At the r2SCAN+rVV10 level, RuCoSi₄ (ruthenium cobalt silicide) (P4/mmm) (remark: doubtful: it includes the strain energy of another functional's geometry) shows a formation energy of -0.35 eV/atom.
At the SevenNet-0+D3(BJ) (machine-learned potential) level, CdHgTe2 (P-4m2) (+1% biaxial strain in the (100) plane) shows an energy relative to the unstrained cell of 1.035 meV/atom and a mean in-plane stress, positive in tension of 0.470 GPa.
According to GGA-PBE, NiCoO2 (R-3m) (remark: doubtful) has a density of states within about 0.2 eV of the Fermi level of 0.364 states/eV per atom.
At the GGA-PBEsol level, FeNiB2 (I-4m2) shows a lattice constant a of 2.926 Å, a lattice constant c of 14.56 Å, a density of 7.256 g/cm³, a mean distance to the nearest neighbour of 1.939 Å, a shortest distance from B to its first shell of neighbours of 1.800 Å and a longest distance from B to its first shell of neighbours of 1.800 Å.
According to PET-OMat-S (machine-learned potential), Al₄P₂AsSb (Pmm2) (-3% (010) biaxial strain) has an energy relative to the unstrained cell of 18.71 meV/atom and a mean in-plane stress, positive in tension of -4.251 GPa.
At the r²SCAN level, ThAu intermetallic (Cmcm) (+1% (001) biaxial strain) shows a volume of 26.3 Å³/atom.
According to LDA, an ultrathin sheet of SnGeBi₄Te₈ has a calculated smallest direct gap of 0.535 eV.
According to GGA-PBE, Sn2Si3Ge5 (Imm2) has a longest distance from Ge to its first shell of neighbours of 2.676 Å.
At the GGA-PBE level, ordered Hf₁.₅Zr₀.₅N (Cc) shows a formation energy of -1.26 eV/atom.
At the HSE06@PBE level, ordered Al₁.₅Ga₀.₅O₃ (R3̄) shows a calculated smallest direct gap of 6.736 eV. Experiment gives Al1.5Ga0.5O3 (alloy, R-3c) a band gap of 7.88 eV (film, XPS energy-loss onset).
According to PET-OMat-S (machine-learned potential), RuNiAl₂ intermetallic (P4/mmm) has a shear modulus (Hill average) of 97.16 GPa, a Young's modulus (Hill average) of 244.9 GPa, an elastic constant C11 of 267.0 GPa, an elastic constant C12 of 124.2 GPa, an elastic constant C13 of 113.9 GPa and an elastic constant C33 of 297.0 GPa.
At the GFN1-xTB (tight binding) level, HfTi6N7 (I4/mmm) shows a lowest optical phonon at the zone centre (negative if imaginary) of 73.01 cm⁻¹.
According to PET-OMat-S (machine-learned potential), RbSr₃AsSe₂ (P4/mmm) (-3% (001) biaxial strain) has a volume of 35.7 Å³/atom.
At the GGA-PBE level, MgZn₂O₃ (magnesium zinc oxide) (Imm2) (at 5 GPa) shows a calculated band gap of 1.50 eV. In the lab, MgZn2O3 (alloy, P63mc) shows a band gap of 3.99 eV (film, optical transmission).
At the LAK level, ZrTiS₂Se₂ (P3̄m1) shows a density of states within about 0.2 eV of the Fermi level of 0.072 states/eV per atom.
According to GGA-PBEsol, HfTa₂Nb₃C₆ (hafnium tantalum niobium carbide) (Cm) (+3% equibiaxial strain in (100), other strain components zero) has a density of states within about 0.4 eV of the Fermi level of 0.339 states/eV per atom, an energy relative to the unstrained cell of 43.50 meV/atom and a mean in-plane stress, positive in tension of 19.68 GPa.
According to GGA-PBEsol, HfVN₂ (hafnium vanadium nitride) (P4/mmm) has a density of 10.41 g/cm³, a mean distance to the nearest neighbour of 2.172 Å, a lattice constant a of 3.074 Å, a lattice constant c of 4.344 Å and a mean distance from the V site to its 6 nearest neighbours of 2.173 Å.
At the GGA-PBE level, an ultrathin sheet of vanadium(IV) sulfide (VS₂) shows a mean distance to the nearest neighbour of 2.360 Å, a height between the outermost atoms of 2.942 Å and a mean distance from the S site to its 3 nearest neighbours of 2.360 Å.
At the vdW-DF-cx level, lithium iridate (Li₂IrO₃) (C2/m) (+3% [001] uniaxial strain, lateral dimensions fixed) shows a magnetic moment of 0.17 μB/atom.
At the LDA (VWN) level, ordered Ga₀.₇₅Al₀.₂₅As (P4̄m2) shows a calculated smallest direct gap of 0.577 eV. In experiments on Ga0.75Al0.25As (alloy, F-43m), the band gap is 1.81 eV (film, 300 K, direct, reflectivity).
According to GFN1-xTB (tight binding), ordered Zr₀.₂₅Ti₀.₇₅O₂ (P1) (+1% (001) biaxial strain) (remark: doubtful: it relaxed to a cell whose proportions differ from the given one's by over 8%) has an electron effective mass of 5.84 m_e.
At the PET-OMat-S+D3(BJ) (machine-learned potential) level, SnSSe (P3m1) (on the lattice of GeSSe) shows a shear modulus (Hill average) of 23.50 GPa, a Young's modulus (Hill average) of 62.40 GPa, an elastic constant C11 of 166.2 GPa, an elastic constant C12 of 59.06 GPa, an elastic constant C13 of 29.02 GPa and an elastic constant C33 of 58.92 GPa.
According to PBE0@PBE, ordered Mg₀.₇₅Zn₀.₂₅O (Pmm2) has a calculated smallest direct gap of 5.185 eV.
According to PBE+D3(BJ), Cu₃TeS₃Cl (R3m) (+0.8% (0001) biaxial strain) has a calculated smallest direct gap of 0.849 eV.